Calculated properties

compound & symmetry & case & experiment & method & remark & result \\
\hline
hafnium indium nitride (HfInN$_2$) & P4/nmm & 2/2 SL & - & TASK & - & electronic DOS in a window of about ±0.4 eV centered on the Fermi energy 0.147 states/eV per atom \\
Cu$_6$InSn intermetallic & P4/mmm & 1/1 SL & - & PBEsol+SOC & - & electronic DOS in a window of about ±0.4 eV centered on the Fermi energy 0.282 states/eV per atom \\
AuIn intermetallic & Pnma & - & - & MS0 & - & electronic DOS in a window of about ±0.4 eV centered on the Fermi energy 0.297 states/eV per atom \\
Zr$_8$MnNi intermetallic & C2/m & 1/1 SL & - & PBEsol & - & electronic DOS in a window of about ±0.4 eV centered on the Fermi energy 1.204 states/eV per atom \\
NiCuSn4 & P4/mmm & - & - & PBEsol & - & electronic DOS in a window of about ±0.4 eV centered on the Fermi energy 0.398 states/eV per atom \\
NbTe$_2$ (niobium ditelluride) & P$\bar{6}$m2 & - & - & rVV10 & - & electronic DOS in a window of about ±0.4 eV centered on the Fermi energy 0.814 states/eV per atom \\
CaIrO$_3$ (calcium iridate) & Cmcm & - & - & PBEsol & - & electronic DOS in a window of about ±0.4 eV centered on the Fermi energy 0.501 states/eV per atom; largest local magnetic moment (spin contribution) 0.205 Bohr magnetons \\
cobalt nickel iridium silicide (CoNiIr$_4$Si$_4$) & P$\bar{3}$m1 & 1/1 SL & - & r2SCAN+rVV10 & - & electronic DOS in a window of about ±0.4 eV centered on the Fermi energy 0.332 states/eV per atom \\
MnAsTe$_2$ & R$\bar{3}$m & 1/1 SL & - & TM & - & electronic DOS in a window of about ±0.4 eV centered on the Fermi energy 0.742 states/eV per atom; spin polarisation of the electronic states near the Fermi level -49.68 %; largest local magnetic moment (spin contribution) 3.950 Bohr magnetons \\
manganese cobalt ruthenium antimonide (MnCoRu$_4$Sb$_2$) & P4/mmm & 1/1 SL & - & r2SCAN & - & electronic DOS in a window of about ±0.4 eV centered on the Fermi energy 0.548 states/eV per atom; spin polarisation of the electronic states near the Fermi level 59.27 %; largest local magnetic moment (spin contribution) 3.697 Bohr magnetons \\
Au$_3$PdIn intermetallic & P3m1 & - & - & r2SCAN-L & - & electronic DOS in a window of about ±0.4 eV centered on the Fermi energy 0.339 states/eV per atom \\
ScNiGa intermetallic & Imma & - & - & r2SCAN & - & electronic DOS in a window of about ±0.4 eV centered on the Fermi energy 0.634 states/eV per atom \\
Ta4Nb2Mo3W3 & R-3m & 1 + 1 superlattice & - & MVS & - & electronic DOS in a window of about ±0.4 eV centered on the Fermi energy 0.571 states/eV per atom \\
HfPdNiAl intermetallic & F$\bar{4}$3m & - & - & HSE06 & - & electronic DOS in a window of about ±0.4 eV centered on the Fermi energy 0.463 states/eV per atom \\
L12 Pt$_3$Ti & - & - & - & OFR2 & doubtful: the average over energy may be far from the value at the Fermi level itself, and can even change the other way & electronic DOS in a window of about ±0.4 eV centered on the Fermi energy 0.689 states/eV per atom \\
CoCuAuNi$_2$ intermetallic & Pmn2$_1$ & 2/2 SL & - & r2SCAN & - & electronic DOS in a window of about ±0.4 eV centered on the Fermi energy 0.871 states/eV per atom; spin polarisation of the electronic states near the Fermi level -64.73 %; largest local magnetic moment (spin contribution) 2.066 Bohr magnetons \\
AgCuCe$_2$O$_2$S$_2$ & P$\bar{4}$m2 & 1/1 SL & - & SCAN+rVV10 & - & electronic DOS in a window of about ±0.4 eV centered on the Fermi energy 0.582 states/eV per atom; spin polarisation of the electronic states near the Fermi level 97.40 %; largest local magnetic moment (spin contribution) 0.869 Bohr magnetons \\
Al$_2$Co$_2$SiGe & P4/nmm & 2/2 SL & - & PBEsol & - & electronic DOS in a window of about ±0.4 eV centered on the Fermi energy 0.527 states/eV per atom \\
Ru$_3$AsP & P3m1 & 3/3 SL & - & PBEsol & - & electronic DOS in a window of about ±0.4 eV centered on the Fermi energy 0.665 states/eV per atom \\
GaAu$_3$Te$_2$Se$_2$ & Cm & 2/2 SL & - & PBEsol & - & electronic DOS in a window of about ±0.4 eV centered on the Fermi energy 0.489 states/eV per atom \\
Nb5RuSiGe & Pmm2 & 1 + 1 superlattice & - & MS-B86bl & - & electronic DOS in a window of about ±0.4 eV centered on the Fermi energy 0.517 states/eV per atom \\
Ag$_4$InGa intermetallic & C2/m & 2/2 SL & - & mBEEF & doubtful: the k-mesh, or the interpolation on it, may be too coarse & electronic DOS in a window of about ±0.4 eV centered on the Fermi energy 0.280 states/eV per atom \\
full-Heusler SnCo$_2$Ti & - & - & ordered moment 1.03 μB (for Co, Moment per Co) & SOGGA & - & electronic DOS in a window of about ±0.4 eV centered on the Fermi energy 0.556 states/eV per atom; spin polarisation of the electronic states near the Fermi level -1.65 %; largest local magnetic moment (spin contribution) 1.016 Bohr magnetons \\
PdCd$_2$Cu$_2$Au$_2$ intermetallic & Pm & 2/2 SL & - & PBEsol & - & electronic DOS in a window of about ±0.4 eV centered on the Fermi energy 0.314 states/eV per atom \\